Simulation summary

According to HSEsol, Cs<sub>2</sub>SnI<sub>2</sub>Br<sub>4</sub> (#139) has a mean atomic volume of 38.2 Å³ per atom.
At the r²SCAN+U level, CrTcF<sub>6</sub> (#139) shows a mean atomic volume of 16.1 Å³ per atom.
At the r2SCAN level, alabandite (manganous sulfide) shows a mean atomic volume of 17.3 Å³ per atom. In the lab, it shows a volume of 17.82 Å³/atom (diffraction).
At the r2SCAN level, BaPo (Fm-3m) shows a mean atomic volume of 46.7 Å³ per atom.
According to r²SCAN+rVV10, niobium(IV) bromide (#9) has a mean atomic volume of 28.2 Å³ per atom. Measurements on NbBr4 (C2/m) find a volume of 28.93 Å³/atom (298 K, diffraction).
At the r2SCAN level, Ti<sub>12</sub>O<sub>7</sub> (#149) shows a mean atomic volume of 11.6 Å³ per atom.
According to PBE, La2Cu2I (R-3m) has a mean atomic volume of 28.1 Å³ per atom.
According to r²SCAN+U+rVV10, VReBr<sub>6</sub> (#58) has a mean atomic volume of 28.1 Å³ per atom.
At the HSE06 level, CsIr(PO4)2 (C2/m) shows a mean atomic volume of 15.6 Å³ per atom.
At the r2SCAN level, Ca<sub>2</sub>MnRuGe<sub>2</sub> (#129) shows a mean atomic volume of 21.1 Å³ per atom.
At the r2SCAN level, RbRu<sub>2</sub>O<sub>6</sub> (#227) shows a mean atomic volume of 14.2 Å³ per atom.
According to HSE06, NaAl(CO<sub>3</sub>)<sub>2</sub> (#155) has a mean atomic volume of 10.3 Å³ per atom.
At the r²SCANh level, CsBi<sub>2</sub>O<sub>3</sub>I (#160) shows a mean atomic volume of 31.2 Å³ per atom.
According to PBE, Na5Mn6Sb4P2 (I4/mmm) has a mean atomic volume of 21.9 Å³ per atom.
At the r2SCAN level, KPt<sub>2</sub>Se<sub>3</sub> (#166) shows a mean atomic volume of 25.8 Å³ per atom.
According to r2SCAN, Sc<sub>2</sub>TiFeRh<sub>4</sub>B<sub>2</sub> (#127) has a mean atomic volume of 12.9 Å³ per atom.
According to HSEsol, stannite copper cadmium germanium sulfide has a mean atomic volume of 19.4 Å³ per atom. In the lab, Cu2CdGeS4 (Pmn21) shows a volume of 19.85 Å³/atom (diffraction).
According to r2SCAN, W<sub>2</sub>MnFe (#123) has a mean atomic volume of 13.8 Å³ per atom.
According to r²SCAN+U, Ba2OsMoO6 (barium osmium molybdenum oxide) (Fm-3m) has a mean atomic volume of 13.5 Å³ per atom.
According to r2SCAN, YbGa<sub>2</sub> (#74) has a mean atomic volume of 20.0 Å³ per atom. As measured, YbGa2 (P63/mmc) has a volume of 20.60 Å³/atom (293 K, diffraction).
At the r2SCAN level, UCo2BeSi (P4/nmm) (no spin) shows a mean atomic volume of 13.1 Å³ per atom.
According to r²SCAN+U+rVV10, K<sub>2</sub>MoBr<sub>4</sub> (#123) has a mean atomic volume of 33.8 Å³ per atom.
At the r²SCAN+rVV10 level, CsMgScSe<sub>3</sub> (#63) shows a mean atomic volume of 28.8 Å³ per atom.
At the r2SCAN level, Li<sub>2</sub>PdO<sub>2</sub> (#71) shows a mean atomic volume of 10.3 Å³ per atom. Experiment gives it a volume of 10.41 Å³/atom (diffraction).
At the r²SCAN+U level, Cs<sub>3</sub>RbNi<sub>2</sub>O<sub>6</sub> (#6) shows a mean atomic volume of 21.6 Å³ per atom.
According to r2SCAN, palladium monoantimonide (#198) has a mean atomic volume of 19.9 Å³ per atom. Experiment gives PdSb (P63/mmc) a volume of 20.10 Å³/atom (diffraction).
At the r²SCAN+rVV10 level, silver chromium disulfide (#160) shows a mean atomic volume of 18.1 Å³ per atom. In the lab, AgCrS2 (R3m) shows a volume of 18.11 Å³/atom (diffraction).
At the r2SCAN level, Y<sub>2</sub>AuIn (#225) shows a mean atomic volume of 25.0 Å³ per atom.
According to r²SCAN+rVV10, zinc perrhenate (#164) has a mean atomic volume of 15.4 Å³ per atom.
According to r²SCAN+rVV10, LiCrVSe<sub>3</sub> (#148) has a mean atomic volume of 17.9 Å³ per atom.
According to r2SCAN, GdIrB<sub>2</sub> (#62) has a mean atomic volume of 12.7 Å³ per atom.
According to PBE, Li<sub>2</sub>CuSiO<sub>4</sub> (#121) has a mean atomic volume of 10.4 Å³ per atom.